WP in I41md was studied in WC, where its DOS near E_F (about ±0.2 eV) equals 0.541 states/eV per atom and its average electron speed at the Fermi level equals 4.724 10⁵ m/s. Within r²SCAN, Pd2Si in Fm-3m, no. 225 is found to have a DOS near E_F (about ±0.2 eV) of 0.561 states/eV per atom, an average electron speed at the Fermi level of 5.945 10⁵ m/s, a Drude plasma energy ħω_p averaged over directions of 6.968 eV, an orientation-averaged ρλ product of 8.018 10⁻¹⁶ Ω m² and a structural energy difference relative to the P-62m form of 65.53 meV per atom. As measured, Pd2Si (P-62m) has a plasma energy of 2.8 eV (Drude fit to optical constants). Within r2SCAN+rVV10, HfZrTiSe6 in P3m1, no. 156 (lattice fixed to that of HfZrTiS6) is found to have a DOS near E_F (about ±0.2 eV) of 0.140 states/eV per atom. Within AM05, Ni3InSi2 in P6/mmm, no. 191 is found to have a DOS near E_F (about ±0.2 eV) of 0.295 states/eV per atom. AgAuSn2 in P4/mmm, no. 123 (lattice fixed to that of AgInSn2) was studied in HSE, where its DOS near E_F (about ±0.2 eV) equals 0.374 states/eV per atom. Within LAK, Ti4C2SbAs in P-6m2, no. 187 (lattice fixed to that of Sc4C2SbAs) is found to have a DOS near E_F (about ±0.2 eV) of 0.548 states/eV per atom. Within r²SCAN, MgAg2Al2 in C2/m, no. 12 (P = 3 GPa) is found to have a DOS near E_F (about ±0.2 eV) of 0.239 states/eV per atom. RuCoNiAl3 in P4mm (+2% biaxial strain in the (110) plane) was studied in WC, where its DOS near E_F (about ±0.2 eV) equals 0.405 states/eV per atom. SnSeTe in P-3m1 (+3% biaxial strain in the (0001) plane) was studied in rVV10 (remark: doubtful), where its DOS near E_F (about ±0.2 eV) equals 0.724 states/eV per atom and its E_strained − E_unstrained equals 6.284 meV per atom. Within r2SCAN+rVV10, ZrSeTe in C2/m, no. 12 is found to have a DOS near E_F (about ±0.2 eV) of 0.082 states/eV per atom. Within r²SCAN, MoRhCu4 in F-43m, no. 216 is found to have a DOS near E_F (about ±0.2 eV) of 0.784 states/eV per atom, a Drude plasma energy ħω_p averaged over directions of 3.734 eV and an orientation-averaged ρλ product of 11.03 10⁻¹⁶ Ω m². Within HSE, Zr3Mo in Immm, no. 71 is found to have a DOS near E_F (about ±0.2 eV) of 0.718 states/eV per atom and an average electron speed at the Fermi level of 4.506 10⁵ m/s.